[GLLB-SC] tetragonal Mg3Cd2ZnS6 in P-4m2: mean electron effective mass = 0.26 electron masses
[rVV10] triclinic C12H4F4Br2O2 in P-1: hole mass (harmonic mean over directions) = 2.616 m_e, shear modulus (Hill average) = 4.32 GPa, Young's modulus (Hill average) = 11.65 GPa, Poisson's ratio (Hill average) = 0.349
[GW (G0W0 from r2SCAN)] monoclinic Sn3Si2GeN8 in Cm, at 5 GPa: calculated band gap = 2.50 eV
[HSE] Sc2GeSe4 in P-1: calculated band gap = 1.05 eV
[HLE17] hexagonal Ni8AgSn3 in P-6m2: density of states within about 0.4 eV of the Fermi level = 0.587 states/eV per atom
[TPSSh] monoclinic BaIn2O4 in P21/m, +1.6% biaxial strain in the (100) plane, other dimensions held: calculated smallest direct gap = 3.149 eV [measured: unstrained BaIn2O4 (monoclinic, P21/c): band gap = 2.8 eV (powder, diffuse reflectance)]
[OFR2] B19 TiAu martensite, at 5 GPa: density of states within about 0.2 eV of the Fermi level = 0.660 states/eV per atom, mean Fermi velocity = 3.710 10⁵ m/s, spin polarisation near the Fermi level = 38.58 %, largest spin moment on one atom = 0.766 μB [measured: TiAu (orthorhombic Pmma) at ambient pressure: ordered moment = 0.15 μB (for Ti, neutron diffraction)]
[r2SCAN+rVV10] SnGeSe2 in P21/m: density = 5.685 g/cm³, mean distance to the nearest neighbour = 2.621 Å
[Stillinger-Weber (force field)] rhombohedral Cd6HgS7 in R3m: shear modulus (Hill average) = 38.70 GPa, Young's modulus (Hill average) = 96.13 GPa, elastic constant C11 = 116.8 GPa, elastic constant C12 = 36.19 GPa, elastic constant C13 = 32.98 GPa, elastic constant C33 = 120.9 GPa
[GGA-PBEsol] hexagonal Al4SiC4, -3% biaxial strain in the (0001) plane, other dimensions held: mean electron effective mass = 0.33 electron masses
[PET-OMat-S (machine-learned potential)] orthorhombic PbBe3S3Se in Pmm2: formation energy = -0.71 eV per atom
[GGA-PBEsol] monoclinic Co6NiPd in Pm: volume = 11.0 Å³ per atom